Computed values

With HSE06@PBE, we obtain for SrZnO₂ [Pnma] a calculated E_g of 3.97 eV. In the lab, SrZnO2 (Pnma) shows a band gap of 3.95 eV (nanostructure, optical absorption edge).
Calculations on the (11-20) surface of TiNbN2 [P-6m2] (7.3 Å film) with SevenNet-0 (machine-learned potential) yield a surface formation energy of 2.45 J m-2.
Calculations on the neutral point defect Vac_{W} in TaWS₄ [P6̄m2] (24-atom cell) with DFT-PBE yield a mean density of states in a window of roughly ±0.4 eV centred on E_F of 0.631 states/eV per atom.
With DFT (LDA), we obtain for LiC [Immm] a calculated E_g of 3.17 eV.
Calculations on the (110) surface of rutile ZnF₂ [P4₂/mnm] (6.7 Å film) with WC yield a surface formation energy of 0.50 J m-2.
With DFT-r2SCAN, we obtain for the neutral point defect Ruᵢ in BaSrRu₂O₆ [Amm2] (30-atom cell, from the pure elements) a formation energy E_f of 2.23 eV.
Calculations on a neutral N vacancy (site 1 of 2) in Hf4CN3 [Cmmm] (32-atom cell) with DFT-PBEsol yield a mean density of states in a window of roughly ±0.4 eV centred on E_F of 0.260 states/eV per atom.
With SevenNet-l3i5 (machine-learned potential), we obtain for the (112̄0) surface of RuIr [R3̄m] (4.0 Å film) a surface formation energy of 3.00 J m-2.
Calculations on a neutral Al-on-Ag antisite (next to 4 Ag and 8 Al) in Ag3Al5 [Amm2] (32-atom cell) with DFT-PBEsol yield an average outward movement of the atoms coordinating the defect site of -0.004 angstrom and a largest displacement magnitude among host-lattice atoms of 0.044 angstrom.
With PBE0@PBE, we obtain for the (100) surface of Li2Bi2Se3S [Imm2] (5.6 Å film) a calculated direct gap E_g,dir of 2.225 eV.
With HSE06@PBE, we obtain for the (112̄0) surface of GeSiC₂ [R3m] (4.7 Å film, hydrogen-capped) a calculated E_g of 3.78 eV.
Calculations on LaPt₅ [P6/mmm] with DFT-PBE yield a ρ_calc of 16.20 g cm⁻³, a mean nearest-neighbour (NN) spacing of 2.792 angstrom, a cell parameter a of 5.451 angstrom, a c-axis lattice parameter of 4.438 angstrom and an average nearest-neighbor distance around Pt (CN = 6) of 2.721 angstrom. In the lab, it shows a = 5.393, c = 4.388 Å.
Calculations on a nanosheet of HfZrSe₂Te₂ [C2/m] (2 layers) with rev-vdW-DF2 yield a mean density of states in a window of roughly ±0.2 eV centred on E_F of 0.143 states/eV per atom.
With DFT-PBE, we obtain for the (100) surface of PtNiSi₂ [Pmn2₁] (5.3 Å film) a surface formation energy of 1.54 J m-2.
Calculations on the neutral point defect Vac_{C} (next to 3 Ge and 1 Si) in GeSi₂C₃ [P3m1] (24-atom cell, from the pure elements) with PET-OMat-S (machine-learned potential) yield a formation energy E_f of 2.05 eV.
Calculations on the (001) surface of B20 NiSi [P2₁3] (4.5 Å film) with DFT-PBE yield a work function of 4.73 eV. In the lab, NiSi (Pnma) shows a work function of 4.84 eV (approximate value).